Crystal & Space group & Functional & Result & experiment \\
\hline
VSrGe3 & P63/mmc, #194 & DFT (r2SCAN) & states at the Fermi level 0.38 per eV per atom & - \\
Au2Ag3Pd3 & Pmmm, #47 & DFT (r2SCAN) & mean Bader charge (Pd) -0.05 e; mean Bader charge (Ag) 0.20 e; mean Bader charge (Au) -0.23 e & - \\
Mn2NbHf & P4/mmm, #123 & DFT (r2SCAN) & net moment 0.0 μB per atom & - \\
Sr2FeIr2 & Immm & DFT (r2SCAN) & resistivity times mean free path along worst axis 59.4 ×10⁻¹⁶ Ω m²; spin polarisation of current -9 % & - \\
PtNi4Fe3 & Pmma, #51 & DFT (r2SCAN) & mean Bader charge (Fe) 0.46 e; mean Bader charge (Ni) -0.13 e; mean Bader charge (Pt) -0.88 e & - \\
La6GeP2Te3 & C2/m & r2SCAN+rVV10 & interband ε2 (0.5 eV) 2.9; interband ε2 (0.75 eV) 2.2; interband ε2 (1 eV) 3.7; interband ε2 (1.25 eV) 5.0; interband ε2 (1.5 eV) 5.6; interband ε2 (2 eV) 3.7 & - \\
PtLi2Si3 & P63/mmc, #194 & DFT (r2SCAN) & mean Bader basin volume (Li) 3.5 Å³; mean Bader basin volume (Pt) 26.3 Å³; mean Bader basin volume (Si) 17.7 Å³ & - \\
Zn2Cu3La2 & Cmcm, #63 & DFT (r2SCAN) & plasma frequency 3.41 eV; rms Fermi velocity 3.66 ×10⁵ m/s; resistivity times mean free path 16.6 ×10⁻¹⁶ Ω m²; lowest plasma frequency 3.04 eV; highest plasma frequency 3.96 eV; resistivity times mean free path along best axis 12.9 ×10⁻¹⁶ Ω m² & - \\
La9Ni5O19 & Fmm2 & r2SCAN+U & net moment 0.0 μB per atom & - \\
ZrBaTe3 & Pnma, #62 & r2SCAN+rVV10 & nearest neighbours (Zr–Te) 2.81 Å; nearest neighbours (Ba–Te) 3.52 Å & - \\
GaAu6Mg5 & Immm, #71 & DFT (r2SCAN) & states at the Fermi level 0.26 per eV per atom & - \\
Al7Ag2LaCa2 & R-3m, #166 & DFT (r2SCAN) & unscreened plasma energy of free electrons 4.16 eV; least unscreened plasma energy over polarisations 3.26 eV; lowest plasmon 12.99 eV; plasmonic quality −ε1/ε2 at 633 nm 0.18; sunlight absorbed by an opaque piece 37 %; daylight through a 10 nm film 20 % & - \\
CsSbF6 & R-3m & r2SCAN shifted to the HSE06 gap & refractive index at long wavelengths 1.42; electronic permittivity 2.02; refractive index at 589 nm 1.43; birefringence at long wavelengths 0.008; birefringence at 589 nm 0.009; Abbe number 89 & CsSbF6 (R-3): refractive index = 1.4 (powder, at 589 nm, in the basal plane, grain immersion in white light) \\
CaFe5O7 & Cmcm & r2SCAN+U & electron density of states mass 17 m_e; effective density of conduction states at 300 K 1.8e+21 per cm³; distance to the next conduction band of its spin 0.00 eV; hole mass 11 m_e; hole density of states mass 15 m_e; effective density of valence states at 300 K 1.4e+21 per cm³ & - \\
AlGaZnZr & Pmmm, #47 & DFT (r2SCAN) & mean Bader charge (Zr) 1.11 e; mean Bader charge (Zn) -0.52 e; mean Bader charge (Ga) -0.79 e; mean Bader charge (Al) 0.20 e & - \\
Pd2MgSb2 & Pmmn, #59 & DFT (r2SCAN) & reflectance (450 nm) 44 %; reflectance (550 nm) 50 %; reflectance (633 nm) 58 %; reflectance (650 nm) 61 % & - \\
Mn3Co20B6 & Fm-3m & DFT (r2SCAN) & energy of formation -0.1 eV per atom & - \\
ZnCaSr2Ba & P4/mmm, #123 & DFT (r2SCAN) & wavelength (dip in reflectance) 530 nm; reflectance (dip in reflectance) 51 % & - \\
Ti2C & Pnma & DFT (r2SCAN) & energy of formation -0.7 eV per atom & - \\
γ-Ge3N4 & Fd-3m, #227 & GW (G0W0 from r2SCAN) & calculated band gap 3.6 eV & - \\
Al2Sr2BaSb4 & C2/m, #12 & r2SCAN+rVV10 & plasma frequency 0.70 eV; rms Fermi velocity 3.47 ×10⁵ m/s; resistivity times mean free path 365 ×10⁻¹⁶ Ω m²; lowest plasma frequency 0.39 eV; highest plasma frequency 0.86 eV; resistivity times mean free path along best axis 270 ×10⁻¹⁶ Ω m² & - \\
Y3ZrAl8 & P3m1 & DFT (r2SCAN) & field gradient Vzz (Zr) -0.91 ×10²¹ V/m²; field gradient's asymmetry (Zr) 0.00; quadrupole coupling size (Zr) 3.88 MHz; highest NQR line (Zr) 1.16 MHz & - \\
IrFe3Si4 & R3, #146 & DFT (r2SCAN) & states at the Fermi level 0.46 per eV per atom & - \\
HoTlS2 & R-3m, #166 & r2SCAN+rVV10 & mean electron mass 0.95 electron masses & - \\
Ga2La4Ge5 & P2/m, #10 & DFT (r2SCAN) & interband ε2 (0.5 eV) 41; interband ε2 (0.75 eV) 30; interband ε2 (1 eV) 29; interband ε2 (1.25 eV) 31; interband ε2 (1.5 eV) 28; interband ε2 (2 eV) 19 & - \\
ScEuLi2F8 & I-4, #82 & hybrid DFT (HSE06) & calculated least direct gap 5.40 eV & - \\
Bi3AuNi & C2/m, #12 & DFT (r2SCAN) & states at Fermi level with spin-orbit coupling 0.39 per eV per atom & - \\
Sn2YCsCl8 & P-1, #2 & r2SCAN+rVV10 & electrons per atom (filled shells, Cl 3p) 5.5; band centre from the valence band top (filled shells, Cl 3p) -2.15 eV & - \\
BiNF3 & C2/c, #15 & DFT (r2SCAN) & hole density of states mass 7.7 m_e; effective density of valence states at 300 K 5.4e+20 per cm³; distance to the next valence band 0.00 eV & - \\
Hf3Pd2Cu2As4 & Pm & DFT (r2SCAN) & nearest neighbours (Cu–As) 2.39 Å; nearest neighbours (Pd–As) 2.49 Å; nearest neighbours (Hf–As) 2.63 Å & - \\
Cr4AlS8 & F-43m, #216 & DFT (r2SCAN) & volume 19 Å³ per atom & - \\
ScTmLi2Se4 & P2/m, #10 & DFT (r2SCAN) & nearest neighbours (Sc–Se) 2.73 Å; nearest neighbours (Li–Se) 2.77 Å; nearest neighbours (Tm–Se) 2.79 Å & - \\